[PET-OMAD-S (machine-learned potential)] LiRhCuBi [F4̄3m]: formation energy = -0.08 eV per atom
[PET-OMat-S (machine-learned potential)] Pt₃Pd₅Si₈ [Cm]: lowest optical phonon at the zone centre (negative if imaginary) = 54.05 cm⁻¹
[DFT (PBEsol)] SrAgNiAs₂ [I4̄m2], under biaxial strain of -1% in the (001) plane: density of states within about 0.2 eV of the Fermi level = 0.384 states/eV per atom, energy relative to the unstrained cell = 1.065 meV/atom, mean in-plane stress, positive in tension = -0.875 GPa
[PET-OMat-S (machine-learned potential)] TiSn3S8 [R-3m]: bulk modulus = 38 GPa
[EAM (force field)] TaAl5 [R-3c] (remark: doubtful: it relaxed to a cell whose proportions differ from the given one's by over 8%): volume = 16.8 Å³ per atom
[RPBE] 2H-Ge, lonsdaleite-type starting structure (remark: doubtful): elastic constant C44 = 34.64 GPa, Poisson's ratio (Hill average) = 0.188, Vickers hardness (empirical estimate) = 6.540 GPa, longitudinal speed of sound in a polycrystal = 4.784 km/s, transverse speed of sound in a polycrystal = 2.967 km/s, elastic Debye temperature = 335.2 K; vs experiment: Ge (Fd-3m): Knoop hardness = 750 kgf/mm² (25 g load, orientation-dependent), longitudinal speed of sound = 5.32 km/s, transverse speed of sound = 3.18 km/s (298 K, quasi-isotropic); Ge (diamond cubic, Fd-3m): Poisson's ratio = 0.278 (125 to 375 K); Ge (diamond type, Fd-3m): Debye temperature = 360 K
[HSE06 hybrid DFT] ReO3-type WO₃: computed band gap = 1.64 eV; vs experiment: WO3 (P21/c): band gap = 2.8 eV (n-type)
[HSE06 hybrid DFT] Ti₄PdPt₃Sn₄ [P4̄3m], sheared by +4.5% between the [110] and [001] axes: computed band gap = 0.96 eV
[DFT (PBEsol)] ZrPtGe [P4/nmm]: volume = 20.5 Å³ per atom; vs experiment: ZrPtGe (Pnma): volume = 16.91 Å³/atom (295 K, diffraction)
[r2SCAN+rVV10] La₂LuAl₃O₉ [P3̄m1]: electron effective mass = 0.52 electron masses
[DFT (PBEsol)] PbTiO₂S [P4/mmm] (remark: doubtful: the gap is so narrow that the bands may be crossed or inverted): computed band gap = 0.04 eV
[DFT (PBEsol)] HfSnGe₂O₈ [Cmm2], under biaxial strain of -1.2% in the (010) plane: hole mass (harmonic mean over directions) = 1.633 m_e, energy relative to the unstrained cell = 6.341 meV/atom, mean in-plane stress, positive in tension = -7.557 GPa
[revPBE] AgFeC₂O₆ [R3̄] (remark: not the ground state; doubtful): electron effective mass = 1.73 electron masses
[PET-OMat-S (machine-learned potential)] Zn2SnSe2Te [I4/mmm] (remark: without LO-TO splitting): highest zone-center phonon = 191 cm⁻¹
[mBJ] wurtz-stannite Li₂CdSnS₄, under biaxial strain of +1.5% in the (010) plane: hole mass (harmonic mean over directions) = 0.929 m_e
[PET-OMAD-S (machine-learned potential)] ZrGeO4 [I-4m2]: lowest optical phonon at the zone centre (negative if imaginary) = 151.8 cm⁻¹